Ca3MgTe4 (space group Cmmm, no. 65)
functional: an estimate of Ce³⁺'s light (r2SCAN+U ΔSCF and a learned potential's force constants, scaled to measurement)
estimated Ce³⁺ 5d→4f emission energy: 2.36 eV

SrYF5 (space group C2/c)
functional: an estimate of Ce³⁺'s light (PBEsol ΔSCF and a learned potential's force constants, scaled to measurement)
estimated Ce³⁺ 5d→4f emission energy: 3.59 eV

Y3AlO6 (space group Cmc21)
functional: an estimate of Ce³⁺'s light (r2SCAN+U ΔSCF and a learned potential's force constants, scaled to measurement)
estimated Ce³⁺ 5d→4f emission energy: 2.66 eV

spinel Lu2MgS4
functional: an estimate of Ce³⁺'s light (PBEsol ΔSCF and a learned potential's force constants, scaled to measurement)
estimated Ce³⁺ 5d→4f emission energy: 2.14 eV

GdLuO3 (space group Pnma, no. 62)
functional: an estimate of Ce³⁺'s light (r2SCAN+U ΔSCF and a learned potential's force constants, scaled to measurement)
estimated Ce³⁺ 5d→4f emission energy: 3.29 eV

BaCF2O3Zn (space group P6_3/m, no. 176)
functional: an estimate of Ce³⁺'s light (r2SCAN+U ΔSCF and a learned potential's force constants, scaled to measurement)
estimated Ce³⁺ 5d→4f emission energy: 4.42 eV

GdHO (space group F-43m, no. 216)
functional: an estimate of Ce³⁺'s light (PBEsol ΔSCF and a learned potential's force constants, scaled to measurement)
estimated Ce³⁺ 5d→4f emission energy: 2.32 eV

CaY2BeO5 (space group Pna21)
functional: an estimate of Ce³⁺'s light (PBEsol ΔSCF and a learned potential's force constants, scaled to measurement)
estimated Ce³⁺ 5d→4f emission energy: 2.58 eV

Ba(PF6)2 (space group P-4m2)
functional: an estimate of Ce³⁺'s light (r2SCAN+U ΔSCF and a learned potential's force constants, scaled to measurement)
estimated Ce³⁺ 5d→4f emission energy: 4.94 eV

langasite-type Ga5HfLa3O14
functional: an estimate of Ce³⁺'s light (r2SCAN+U ΔSCF and a learned potential's force constants, scaled to measurement)
estimated Ce³⁺ 5d→4f emission energy: 3.23 eV

GdLiO2 (space group Pnma, no. 62)
functional: an estimate of Ce³⁺'s light (PBEsol ΔSCF and a learned potential's force constants, scaled to measurement)
estimated Ce³⁺ 5d→4f emission energy: 2.62 eV

Ca4F5N (space group Immm, no. 71), site: Ca1
functional: an estimate of Ce³⁺'s light (r2SCAN+U ΔSCF and a learned potential's force constants, scaled to measurement)
estimated Ce³⁺ 5d→4f emission energy: 1.88 eV